{"compound": "Ag₄S₃O₃", "space_group": "No. 1", "system": "ε_biax = +1% in the (100) plane", "method": "r2SCAN", "volume [Å³ per atom]": 16.8}
{"compound": "cobalt aluminum germanide (Co₃Al₂Ge)", "space_group": "No. 65", "method": "r2SCAN+rVV10", "volume [Å³ per atom]": 11.4}
{"compound": "Ga₄P₃Sb", "space_group": "No. 38", "method": "PBEsol", "volume [Å³ per atom]": 22.1}
{"compound": "γ-FeSi₂", "system": "ε_biax = +1% in the (111) plane", "method": "r2SCAN", "volume [Å³ per atom]": 12.8, "expt.": "unstrained FeSi2 (P4/mmm): volume = 12.47 Å³/atom (diffraction)"}
{"compound": "scandium copper aluminum oxide (ScCu₃Al₂O₆)", "space_group": "No. 164", "method": "r2SCAN", "volume [Å³ per atom]": 10.8}
{"compound": "Al-In compound Al₇In", "space_group": "No. 225", "method": "r2SCAN", "volume [Å³ per atom]": 17.1}
{"compound": "Bi₂Sr₄Rb₃KAs₂", "space_group": "No. 44", "method": "Hartree-Fock+SOC", "volume [Å³ per atom]": 48.7}
{"compound": "hafnium palladium copper silicide (HfPdCuSi₂)", "space_group": "No. 119", "method": "vdW-DF-cx", "volume [Å³ per atom]": 14.9}
{"compound": "Ba-Zn-Cd compound Ba₈ZnCd₃", "space_group": "No. 12", "method": "PET-MAD-S 1.6 (machine-learned potential)", "volume [Å³ per atom]": 45.6}
{"compound": "Y-Ga compound Y₃Ga", "space_group": "No. 221", "method": "PET-OMat-S (machine-learned potential)", "volume [Å³ per atom]": 26.7}
{"compound": "CoLi₂Sr₂O₂S₂", "space_group": "No. 139", "method": "MACE-MPA-0 (machine-learned potential)", "remark": "doubtful: it relaxed to a cell whose proportions differ from the given one's by over 8%", "volume [Å³ per atom]": 16.1}
{"compound": "KNaCd2Bi2", "space_group": "P4mm", "method": "PBEsol", "volume [Å³ per atom]": 30.9}